Calculated properties

pyrite-type magnesium peroxide (-1.5% uniaxial strain along [001]) was studied in MACE-MPA-0 (machine-learned potential) (remark: without LO-TO splitting), where its top zone-centre optical mode equals 766 cm^-1.

Experimentally, Mn (I-43m) has a volume of 12.21 Å³/atom (298 K, diffraction). Within LDA, manganese in Fm-3m, No. 225 is found to have a cell volume per atom of 10.1 A^3/atom.

Within r2SCAN, Au2CaSnS3Te in Cm is found to have a mass per unit volume of 5.995 g/cm3, an average nearest-neighbor distance of 2.461 Å, an a of 8.991 Å, a lattice parameter b of 9.172 Å, a c-axis length of 6.803 Å and a β (conventional cell) of 129.9 °.

IrB in Pnma was studied in BEEF-vdW (remark: doubtful), where its cell volume per atom equals 11.5 A^3/atom.

NaSbSe2 in R-3m, No. 166 (-1.5% biaxial strain in the (11-20) plane) was studied in PBEsol, where its cell volume per atom equals 24.8 A^3/atom.

TaAlCo4 intermetallic in F-43m, No. 216 was studied in PBEsol (remark: without LO-TO splitting), where its top zone-centre optical mode equals 414 cm^-1.

As measured, CdZn5Se6 (alloy, F-43m) has a band gap of 2.43 eV (295 K, free-exciton photoluminescence). CdZn5Se6 in P-4m2 was studied in GW (G0W0@PBEsol), where its theoretical band gap equals 1.96 eV.

O in Cmcm (at 3 GPa) was studied in LDA, where its minimum optical phonon frequency ω_min at the Γ point (imaginary modes negative) equals 155.7 cm^-1.

In6AlP6Sb in R3m was studied in GFN1-xTB (tight binding), where its cell volume per atom equals 26.5 A^3/atom.

GeS2O8 in C2/m, No. 12 was studied in HSE06+D3 (remark: doubtful: it relaxed to a cell whose proportions differ from the given one's by over 8%), where its cell volume per atom equals 13.0 A^3/atom.

La2OsPd intermetallic in Amm2, No. 38 was studied in PET-OMat-S (machine-learned potential) (remark: doubtful: it relaxed to a cell whose proportions differ from the given one's by over 8%; without LO-TO splitting), where its top zone-centre optical mode equals 136 cm^-1.

Within PET-OMAD-S (machine-learned potential), MgCdSSe in P3m1, No. 156 (-1.5% biaxial strain in the (0001) plane) is found to have an average κ_L at 300 K of 7.123 W m-1 K-1, a lattice contribution to the thermal conductivity normal to the c axis at 300 K of 7.607 W m-1 K-1, a κ_L,c(300 K) of 6.156 W m-1 K-1 and an average lattice thermal conductivity of the isotopically pure crystal at 300 K of 7.317 W m-1 K-1.

As measured, unstrained BP (F-43m) has a volume of 11.77 Å³/atom (diffraction). Within LDA, cubic boron phosphide (+2% uniaxial strain along [110]) is found to have a cell volume per atom of 11.7 A^3/atom.

MgCdSn2P4 (magnesium cadmium tin phosphide) in I-4, No. 82 was studied in LDA, where its average electron effective mass equals 0.09 m_0.

NbAl in P4/nmm was studied in PBEsol, where its resistivity–mean free path product in the basal plane equals 8.729 10⁻¹⁶ Ω m² and its ρ_0 × λ (∥ c) equals 13.46 10⁻¹⁶ Ω m².

Within r2SCAN, YCuS2 (yttrium copper sulfide) in R-3m, No. 166 (remark: without LO-TO splitting) is found to have a top zone-centre optical mode of 422 cm^-1.

Ag2HgSnS2Se2 in Fmm2, No. 42 was studied in r2SCAN+D3(BJ), where its cell volume per atom equals 25.9 A^3/atom.

Within BLYP+SOC, CrTiSi3C5 in P3m1, No. 156 is found to have a net spin moment of 0.20 μ_B/atom.

Cd2MgZn3Te6 (cadmium magnesium zinc telluride) in P1, No. 1 was studied in PBEsol+U, where its average electron effective mass equals 0.09 m_0.

chalcopyrite magnesium germanium phosphide (+1% biaxial strain in the (100) plane) was studied in SevenNet-0 (machine-learned potential), where its E_strain equals 0.942 meV atom⁻¹ and its mean biaxial stress (tension positive) equals 0.669 GPa.

Within rev-vdW-DF2, AlSCl in C2/m, No. 12 is found to have a cell volume per atom of 23.6 A^3/atom.

Zr2N (zirconium nitride) in P-3m1, No. 164 was studied in PBEsol (remark: without LO-TO splitting), where its top zone-centre optical mode equals 509 cm^-1.

Tl2ZrF6 (thallium zirconium fluoride) in P-3m1, No. 164 was studied in HSE06, where its theoretical band gap equals 6.05 eV.

MgCd4Te2S3 in Cm, No. 8 was studied in r2SCAN, where its hole effective mass m_h* harmonically averaged over directions equals 0.383 m_0, its highest phonon frequency at q = 0 for the cell used in the calculation equals 341.8 cm^-1 and its ΔE_mix vs. Imm2 MgCd4Te5 and Imm2 MgCd4S5 equals 34.80 meV atom⁻¹.

Within r2SCAN, Ni9CdIn2 in P-3m1 (on the lattice of Pt9CdIn2) is found to have a net spin moment of 0.36 μ_B/atom.

Within LDA, Cd4ZnSeTe4 in I-4m2, No. 119 (-2.25% biaxial strain in the (001) plane) is found to have an E_strain of 4.764 meV atom⁻¹ and a mean biaxial stress (tension positive) of -1.113 GPa.

Within PBEsol, Ti2Ge2O7 in C2/m, No. 12 is found to have a net spin moment of 0.05 μ_B/atom.

MgZn3Si4As8 in P1, No. 1 was studied in r2SCAN (remark: without LO-TO splitting), where its top zone-centre optical mode equals 412 cm^-1.

In experiments on unstrained YCuO2 (phase not stated), the optical gap is 3.5 eV. Within B3LYP, delafossite YCuO2 in R-3m, No. 166 (+2.4% biaxial strain in the (0001) plane, other dimensions held) is found to have a theoretical band gap of 4.43 eV.

NaAgFeBr4 (sodium silver iron bromide) in P2/m, No. 10 was studied in SevenNet-0 (machine-learned potential), where its heat of formation equals -0.80 eV/atom.

NbSn3Se8 (niobium tin selenide) in P2/m, No. 10 was studied in r2SCAN, where its DOS near E_F (about ±0.4 eV) equals 0.211 states/eV per atom.

tetragonal silicon disulfide in I-42d, No. 122 was studied in PET-MAD-S 1.6 (machine-learned potential), where its average κ_L at 300 K equals 12.70 W m-1 K-1, its lattice contribution to the thermal conductivity normal to the c axis at 300 K equals 11.43 W m-1 K-1, its κ_L,c(300 K) equals 15.25 W m-1 K-1 and its average lattice thermal conductivity of the isotopically pure crystal at 300 K equals 12.91 W m-1 K-1.